Simulation summary

Experimentally, unstrained GaSb (cubic, F-43m) has a bulk modulus of 56.35 GPa (298 K). When zinc-blende GaSb (-2.4% biaxial strain in the (001) plane) is calculated with GGA-PBEsol, the incompressibility is 59 GPa.
When W2AlN [No. 194] is calculated with r2SCAN meta-GGA, the N(E) within ~0.2 eV of EF is 0.423 states/eV per atom.
We ran DFT-LDA on NaN3 [No. 166] and found that its directionally averaged hole effective mass (harmonic mean) is 1.995 mₑ, its single-crystal elastic constant C11 is 40.84 GPa, its single-crystal elastic constant C12 is 20.24 GPa, its single-crystal elastic constant C13 is 31.41 GPa and its single-crystal elastic constant C33 is 124.0 GPa.
Experimentally, GaP (zincblende, F-43m) at ambient pressure has a hole mass of 0.5 m_e (300 K). When 3C-GaP (at 4 GPa) is calculated with DFT-LDA, the directionally averaged hole effective mass (harmonic mean) is 0.215 mₑ.
Measurements on ZnSe (F-43m) find a volume of 22.55 Å³/atom (diffraction). We ran DFT-LDA on zinc-blende ZnSe [No. 216] and found that its mean atomic volume is 21.5 Å³/atom.
In the lab, RuAs2 (Pnnm) shows a = 5.428, b = 6.183, c = 2.969 Å (diffraction, on the paper's own axes) and a density of 8.25 g/cm³ (marcasite, from X-ray cell). We ran GGA-PBEsol on marcasite-type RuAs2 [No. 58] and found that its length of lattice vector a is 5.432 Å, its b-axis lattice constant is 6.171 Å, its unit cell dimension c is 2.966 Å, its density ρ is 8.381 g/cc, its average nearest-neighbor distance is 2.435 Å and its shortest Ru–X distance (X in the first shell) is 2.435 Å.
We ran r2SCAN meta-GGA on CdS [No. 194] (remark: doubtful: it includes the strain energy of another functional's geometry) and found that its total energy per atom referenced to the wurtzite (B4) structure is 135.7 meV/atom.
We ran AM05 on KZnP [No. 187] and found that its average electron effective mass is 0.14 mₑ.
As measured, YMg (Pm-3m) has a formation enthalpy of -25.3 kJ/mol, or -0.131 eV per atom (by calorimetry). We ran GGA-PBEsol on B2 YMg [No. 221] and found that its formation enthalpy is -0.10 eV atom⁻¹.
When ordered Sc0.5Al0.5N [No. 160] (-1.6% uniaxial strain along [1-100]) is calculated with PET-MAD-S 1.6 (machine-learned potential), the mean atomic volume is 12.3 Å³/atom.
When unstrained CaSe (NaCl structure, Fm-3m) is measured, the band gap is 3.85 eV (2 K, indirect, X-Gamma). When CaSe [No. 225] (on the lattice of PbSe) is calculated with HSE06@PBE, the calculated band gap is 3.35 eV.
We ran GGA-PBEsol on ordered PdGe0.5Si0.5 [No. 123] and found that its density ρ is 8.824 g/cc, its average nearest-neighbor distance is 2.612 Å, its length of lattice vector a is 2.973 Å and its mean distance d_avg of the 14 nearest atoms from the Pd site is 2.864 Å.
In experiments on PbSe (Fm-3m), a = 6.117 Å (cubic) and the density is 8.26 g/cm³ (rock salt). When rock-salt PbSe [No. 225] is calculated with GGA-PBEsol, the length of lattice vector a is 6.094 Å, the density ρ is 8.398 g/cc, the average nearest-neighbor distance is 3.047 Å, the shortest Pb–X distance (X in the first shell) is 3.047 Å and the distance from Pb to its farthest first-shell neighbor is 3.047 Å.
When Ge2Sn [No. 141] is calculated with GFN1-xTB (tight binding), the mean atomic volume is 26.7 Å³/atom.
We ran GGA-PBEsol on ordered Ti0.5Zr0.5Ni [No. 225] and found that its density ρ is 7.321 g/cc, its average nearest-neighbor distance is 2.663 Å, its length of lattice vector a is 6.151 Å and its mean distance d_avg of the 8 nearest atoms from the Zr site is 2.663 Å.
We ran PW91 on Rb [No. 139] and found that its N(E) within ~0.2 eV of EF is 0.887 states/eV per atom and its avg. Fermi velocity vF is 7.325 10⁵ m/s.
Experimentally, unstrained CaZn2P2 (P-3m1) has a thermal conductivity of 3.3 W/(m K) (295 K, experimental lattice thermal conductivity). We ran GGA-PBEsol on CaZn2P2 [No. 164] (-3% uniaxial strain along [0001]) and found that its lowest ω_opt(Γ) (< 0 if imaginary) is 93.06 1/cm, its average lattice thermal conductivity at 300 K is 7.750 W/m·K, its lattice thermal conductivity κ⊥ (normal to c) at 300 K is 8.706 W/m·K, its lattice contribution to the c-axis thermal conductivity at 300 K is 5.840 W/m·K and its isotopically pure lattice thermal conductivity κ_pure at 300 K, averaged over x, y and z is 8.026 W/m·K.
We ran GGA-PBE on SrAl4 [No. 139] and found that its N(E) within ~0.2 eV of EF is 0.244 states/eV per atom.
We ran GGA-PBEsol on Lu [No. 194] and found that its avg. Fermi velocity vF is 3.168 10⁵ m/s, its isotropically averaged Drude plasma energy is 4.405 eV, its Drude plasma frequency for light polarized in the basal plane is 3.735 eV, its Drude ħω_p (c-axis component) is 5.505 eV, its orientation-averaged ρλ product is 9.383 10⁻¹⁶ Ω m² and its bulk resistivity × MFP, basal plane is 13.43 10⁻¹⁶ Ω m².
When MgMoN2 [No. 194] is calculated with HSE06@PBE, the calculated minimum direct band gap is 2.320 eV.
Experiment gives BN (cubic, F-43m) at ambient pressure a band gap of 6.0 eV. When BN [F-43m] (at 4 GPa) is calculated with HSE06 hybrid DFT, the calculated band gap is 5.97 eV.
When MgZn2O3 (alloy, P63mc) is measured, the band gap is 3.99 eV (film, optical transmission). When MgZn2O3 [I-4m2] is calculated with HSE06@PBE, the calculated band gap is 3.24 eV.
Experimentally, unstrained NbN (Fm-3m) has an electron–phonon coupling constant of 0.906 (by McMillan's formula). Experimentally, unstrained NbN (phase not stated) has a resistivity of 58 μΩ cm and a resistivity of 78 μΩ cm. We ran GGA-PBEsol on δ′-NbN (+1.2% biaxial strain in the (0001) plane) and found that its ab-plane electron-phonon resistivity at 300 K is 16.33 μΩ·cm, its phonon-limited resistivity along the c axis at 300 K is 13.13 μΩ·cm, its dimensionless electron–phonon coupling λel-ph is 0.203 and its mean free path of electrons at 300 K is 14.28 nm.
We ran GGA-PBE on D022 TaNi3 and found that its N(E) within ~0.2 eV of EF is 0.389 states/eV per atom and its avg. Fermi velocity vF is 4.252 10⁵ m/s.